Computed values

[r2SCAN meta-GGA] trigonal GaLaGe (P3m1): magnetic moment = 0.00 μB per atom
[r2SCAN meta-GGA] Cu2HgSiSe3S (Pmn21): volume = 21.7 Å³/atom
[r2SCAN meta-GGA] tetragonal Cu2SmGe2 (I4/mmm), (103) slab: r2SCAN molecular adsorption energy of NH3 = -0.98 eV
[r2SCAN meta-GGA] monoclinic TaCuO3 (C2/m): CB to CB+1 separation ΔE at the CBM k-point = 0.56 eV, minimum splitting between the top two valence bands near the VBM = 0.00 eV, effective hole mass m_h* along the direction of smallest mass = 14.13 m0, highest hole effective mass in any crystal direction = 36.64 m0, splitting between the spin-up and spin-down valence band maxima = 0.00 eV, energy separation between the highest and second-highest valence bands at the VBM k-point = 0.31 eV
[the RPA on formation and cohesion (on r²SCAN's orbitals)] orthorhombic PbZr3O (Cmcm) (remark: from hcp Zr): E_f (RPA) = -1.24 eV atom⁻¹
[r²SCAN+rVV10] monoclinic Sn4Au2Pt (C2/m): volume = 22.7 Å³/atom
[r2SCAN meta-GGA] monoclinic ScCd2SbO6 (P2_1/c): magnetic moment = 0.00 μB per atom
[r²SCAN+rVV10] rhombohedral molybdenum(IV) sulfide: calculated minimum direct band gap = 1.80 eV
[r2SCAN meta-GGA] Cs2CoO3 (Cmce): ρ = 4.77 g/cm³, ΔE vs. competing phases = -28 meV per atom, cohesive energy = 3.91 eV atom⁻¹
[r²SCAN, against HSE06's band edges] monoclinic hafnium dioxide (P2_1/c), substitutional yttrium impurity at the hafnium site (YHf): acceptor ionisation energy (E_A − E_V) = 0.76 eV, deepest defect level measured from the nearest band edge = 0.76 eV, peak emission energy E_em of the defect = 3.86 eV, defect capture barrier E_b (classical) = 3.47 eV
[r2SCAN meta-GGA] monoclinic Sn7Pd5 (C2): magnetic moment = 0.00 μB per atom
[B3LYP] orthorhombic Sn15TiO32 (Fmmm): calculated VBM–CBM gap = 3.11 eV
[r2SCAN meta-GGA] tetragonal V2MgO4 (I4_1/amd): E_form = -2.77 eV atom⁻¹
[DFT (PBEsol)] hexagonal MoTe (P6_3/m): ρ = 7.04 g/cm³, ΔE vs. competing phases = 18 meV per atom, total density of states (TDOS) at E_F = 0.47 per eV per atom
[r²SCAN+rVV10] monoclinic Al2BeSiN4 (Pc), (010) slab: semi-local DFT electron affinity (EA) = 0.58 eV, semilocal ionization energy = 6.27 eV
[r2SCAN meta-GGA] tetragonal AgRhTi4 (P4/mmm): ρ = 6.85 g/cm³, ΔE vs. competing phases = 13 meV per atom, cohesive energy = 4.84 eV atom⁻¹, total density of states (TDOS) at E_F = 0.54 per eV per atom
[r2SCAN meta-GGA] hexagonal CuLaSi (P6_3/mmc): volume = 21.5 Å³/atom; vs observed: volume 21.41 Å³/atom (diffraction)
[r2SCAN meta-GGA] hexagonal Pt3Sc3Li2 (P6_3/mcm), (21-30) slab: surface formation energy = 1.25 J/m2
[r²SCAN+rVV10] tetragonal PtHgCs2Br6 (I4/mmm): volume = 33.6 Å³/atom
[r2SCAN meta-GGA] DyAsTe (Pnma): E_form = -1.37 eV atom⁻¹
[r²SCAN+rVV10, against HSE06's band edges] cubic ordered Mg0.25Cd0.75S (P-43m), substitutional lithium impurity at the magnesium site (LiMg): donor energy level below the bottom of the conduction band = 2.36 eV, acceptor ionisation energy (E_A − E_V) = 0.50 eV, deepest defect level measured from the nearest band edge = 0.50 eV, peak emission energy E_em of the defect = 1.50 eV, defect capture barrier E_b (classical) = 0.80 eV
[r2SCAN meta-GGA] Sc4Sb3 (I-43d), (411) surface: surface formation energy = 1.00 J/m2
[RPBE] tetragonal BiSnIn2 (P4mm), (103) slab: surface formation energy = 0.20 J/m2
[r²SCAN+rVV10] tetragonal CuAg2SbTe4 (I-42m), neutral silver-site vacancy (VAg), Ag-rich regime: E_f = 0.31 eV